Calculated properties

With PBEsol+D3, we obtain for inverse perovskite Ba3PbO in Pm-3m a ΔEf of -1.47 eV per atom.
With SOGGA11, we obtain for Cd2Be2S3Se in R3m (-0.5% uniaxial strain along [1-100]) a calculated band gap of 1.81 eV.
Calculations on Pd9InSn2 in P-3m1 with HSE yield an incompressibility of 161 GPa.
With HSE, we obtain for strontium zincate in Pnma (at 4 GPa) a distance from zinc to the furthest atom in its first coordination sphere of 2.034 angstrom and a volume strain εV of -3.765 %.
With MEAM (force field), we obtain for FeCo3Mn4 in Im-3m a GH of 45.79 GPa, a Young's modulus (Voigt–Reuss–Hill average) of 126.3 GPa, a C11 of 192.0 GPa, a C12 of 166.0 GPa, a C44 of 98.73 GPa and a ν_VRH of 0.380.
Calculations on titanium(IV) oxide in P3221 with r²SCAN yield a calculated band gap of 3.87 eV. In the lab, TiO2 (phase not stated) shows a band gap of 3.2 eV (pure).
Calculations on InGaPSb in P21/m with PET-MAD-S 1.6 (machine-learned potential) yield a ΔEf of -0.03 eV per atom.
Calculations on K2TlInO4 in P2/m with GGA-PBEsol yield an incompressibility of 89 GPa.
With GGA-PBEsol, we obtain for CsCl-type iron monosilicide (+2% biaxial strain in the (111) plane) (remark: without LO-TO splitting) an ω_max(Γ) of 366 cm-1. In the lab, unstrained FeSi (cubic, P213) shows a highest zone-centre phonon of 466 cm⁻¹ (single crystal, 20 K, infrared reflectivity with Kramers-Kronig analysis).
Calculations on TiSiC2 in P-4m2 (at 4.5 GPa) with HSE yield a calculated minimum direct band gap of 1.536 eV.
Calculations on BaZn2Pb3S6 in C2/m with r2SCAN+SOC yield a V/N of 25.7 Å³ per atom.
Calculations on Ga2BP3 in Cmc21 (-1.5% uniaxial strain along [010]) with HSE yield a calculated band gap of 1.74 eV.
With MACE-MPA-0 (machine-learned potential), we obtain for LaSc3Se4O4 in C2 an incompressibility of 97 GPa.
With HSE, we obtain for IrPtAl2 in Fm-3m a lowest Γ-point phonon frequency excluding acoustic modes (imaginary reported as negative) of 99.54 cm-1.
Calculations on Ga3BiSeTe5 in Cm with HSE yield a calculated band gap of 0.52 eV.
Calculations on NiAl5 in P-3m1 with EAM (force field) yield a lowest Γ-point phonon frequency excluding acoustic modes (imaginary reported as negative) of 61.78 cm-1.
With PBEsol+D3, we obtain for Cd2HgS2Te in P3m1 a V/N of 27.5 Å³ per atom.
Calculations on SbN2F5 in Immm with rVV10 (remark: doubtful) yield a harmonic mean of the directional hole effective masses of 5.143 m_e.
Calculations on Ca6STeSe4 in C2/m with HSEsol yield a calculated band gap of 2.73 eV.
With PET-OMat-S (machine-learned potential), we obtain for Ga2AlBP4 in R3m (-2.25% biaxial strain in the (11-20) plane) a V/N of 17.9 Å³ per atom.
Calculations on IrRe3 in Pm-3m with GGA-PBEsol yield a V/N of 14.4 Å³ per atom.
With r2SCAN+D3(BJ), we obtain for SnInAsSe in P3m1 an electron effective mass m* of 0.13 m_e.
With LDA, we obtain for titanium triselenide in P21/m an electronic DOS in a window of about ±0.4 eV centered on the Fermi energy of 0.281 states/eV per atom.
Calculations on HfTa3Nb2C3 in P3m1 with LDA yield a V/N of 13.7 Å³ per atom.
With GGA-PBEsol, we obtain for Mn5Al in P4/mmm an electronic DOS in a window of about ±0.2 eV centered on the Fermi energy of 1.298 states/eV per atom, a spin polarization P close to the Fermi level of 45.44 %, a GH of 99.85 GPa, a Young's modulus (Voigt–Reuss–Hill average) of 260.2 GPa, a C11 of 290.4 GPa and a C12 of 178.2 GPa.
With GW (G₀W₀@r2SCAN), we obtain for BaMg2O3 in Immm a calculated minimum direct band gap of 5.431 eV.
Calculations on ordered Hf0.5Zr1.5In in P-3m1 with GGA-PBEsol (remark: without LO-TO splitting) yield an ω_max(Γ) of 208 cm-1.
Calculations on InAl3PAs3 in Pmm2 (-3% uniaxial strain along [010]) with GGA-PBEsol yield a V/N of 23.1 Å³ per atom.
With GGA-PBEsol, we obtain for Hf2CrMn2Fe in C2/m a calculated band gap of 0.00 eV.
With PET-OMat-S+D3(BJ) (machine-learned potential), we obtain for ordered MgCl1.5Br0.5 in Pmm2 a lowest Γ-point phonon frequency excluding acoustic modes (imaginary reported as negative) of 43.92 cm-1.
With GGA-PBEsol, we obtain for ordered Mg0.5Cd0.5O in R-3m a lowest Γ-point phonon frequency excluding acoustic modes (imaginary reported as negative) of 154.3 cm-1, a mean clamped-ion dielectric constant of 4.751 and an orientationally averaged refractive index in the long-wavelength limit of 2.180.
With GGA-PBEsol, we obtain for Cs3PS4 in I-43m a density of 3.357 g/cm^3, a nearest-neighbor distance averaged over all atoms of 2.550 angstrom, a lattice parameter a of 8.203 angstrom and a ⟨d⟩ from the Cs site to its 4 NNs of 3.363 angstrom.